{"formula": "Zn2Hg2SSeTe2", "sg": "Fmm2", "xc": "PBE0", "calculated energy gap [eV]": 1.25}
{"formula": "Ca4SbCl5", "sg": "Immm", "xc": "DFT-PBEsol", "calculated energy gap [eV]": 1.17}
{"formula": "CdYAl", "sg": "P6_3/mmc", "xc": "OFR2", "calculated energy gap [eV]": 0.00}
{"formula": "rhombohedral perovskite LaCuO3", "case": "+1.2% uniaxial strain along [0001]", "xc": "DFT-r2SCAN", "calculated energy gap [eV]": 0.00}
{"formula": "Ga3PAs2", "sg": "I-4m2", "case": "-1.2% biaxial strain in the (001) plane", "xc": "DFT-r2SCAN", "calculated energy gap [eV]": 1.42}
{"formula": "YIn2Al", "sg": "P4/mmm", "xc": "DFT-HSE06", "calculated energy gap [eV]": 0.00}
{"formula": "GaAl3N4", "sg": "P3m1", "case": "+2.4% uniaxial strain along [0001], other dimensions held", "xc": "DFT (LDA)", "calculated energy gap [eV]": 3.13, "experimental value": "Al0.75Ga0.25N (alloy, wurtzite, P63mc): band gap = 5.25 eV (film, 300 K, deep-UV photoluminescence)"}
{"formula": "Ti4Ta4SiGe3", "sg": "Amm2", "case": "+2.4% biaxial strain in the (100) plane", "xc": "HSE03", "calculated energy gap [eV]": 0.00}
{"formula": "Na2CdSbH", "sg": "P4/mmm", "xc": "DFT-r2SCAN", "calculated energy gap [eV]": 0.00}
{"formula": "Mg2PbI6", "sg": "C2/m", "xc": "DFT-HSE06", "calculated energy gap [eV]": 3.34}
{"formula": "Mg3AlN3", "sg": "P4/mmm", "xc": "DFT-HSE06", "calculated energy gap [eV]": 0.00}
{"formula": "Pd7Cd", "sg": "Fm-3m", "xc": "HISS+SOC", "calculated energy gap [eV]": 0.00}
{"formula": "La3RuZn2", "sg": "P4/mmm", "case": "-2.4% biaxial strain in the (001) plane", "xc": "LAK", "calculated energy gap [eV]": 0.00}
{"formula": "Sc2FeRuIn2", "sg": "Amm2", "case": "+3.6% uniaxial strain along [100]", "xc": "r²SCAN+rVV10", "calculated energy gap [eV]": 0.18}
{"formula": "NaCa2AlS4", "sg": "I-42m", "xc": "DFT (LDA)", "calculated energy gap [eV]": 2.92}
{"formula": "NbFePt2", "sg": "P4/mmm", "xc": "r²SCAN+SOC", "calculated energy gap [eV]": 0.00}
{"formula": "GePb2Te3", "sg": "P-3m1", "case": "at 6 GPa", "xc": "CAM-B3LYP", "calculated energy gap [eV]": 2.96}
{"formula": "Li2LaAgI6", "sg": "P-3m1", "xc": "DSH", "calculated energy gap [eV]": 5.55}
{"formula": "Ba2Nb2O7", "sg": "C2/m", "xc": "DFT-HSE06", "calculated energy gap [eV]": 5.81}
{"formula": "MgSc2Te4", "sg": "R-3m", "xc": "HSE06+D3", "calculated energy gap [eV]": 1.63}
{"formula": "Na3SbSe4", "sg": "I-42m", "xc": "DFT-r2SCAN", "calculated energy gap [eV]": 1.89}
{"formula": "GaAlN2", "sg": "P4/nmm", "case": "at 10 GPa", "xc": "PBEsol+D3", "calculated energy gap [eV]": 2.16}
{"formula": "Cu2Zn3O5", "sg": "R3m", "case": "on the lattice of Cd2Zn3O5", "xc": "DFT-HSE06", "calculated energy gap [eV]": 0.00}
{"formula": "Mg2SeTe", "sg": "R-3m", "xc": "PBEsol+D3(BJ)+SOC", "calculated energy gap [eV]": 0.18}
{"formula": "ScAgSn", "sg": "P6_3mc", "xc": "DFT-HSE06", "calculated energy gap [eV]": 0.00}
{"formula": "In6PAs2Sb3", "sg": "P3m1", "xc": "HISS+SOC", "calculated energy gap [eV]": 0.17}
{"formula": "Ba4SrAu2S7O", "sg": "Cm", "xc": "DFT-HSE06", "calculated energy gap [eV]": 1.08}
{"formula": "Ti3C2As", "sg": "P6_3/mmc", "xc": "vdW-DF3-opt1", "calculated energy gap [eV]": 0.00}
{"formula": "LaNiSb", "sg": "F-43m", "xc": "DFT-r2SCAN", "calculated energy gap [eV]": 0.56}
{"formula": "AuPt2Zn", "sg": "I-4m2", "case": "-3% biaxial strain in the (001) plane", "xc": "DFT-r2SCAN", "calculated energy gap [eV]": 0.00}
{"formula": "BeCd3Te4", "sg": "Amm2", "xc": "DD-RSH-CAM", "calculated energy gap [eV]": 2.07}
{"formula": "Cs2SeF2Cl4", "sg": "I4/mmm", "case": "+1.5% uniaxial strain along [110]", "xc": "DD-RSH-CAM", "calculated energy gap [eV]": 4.92}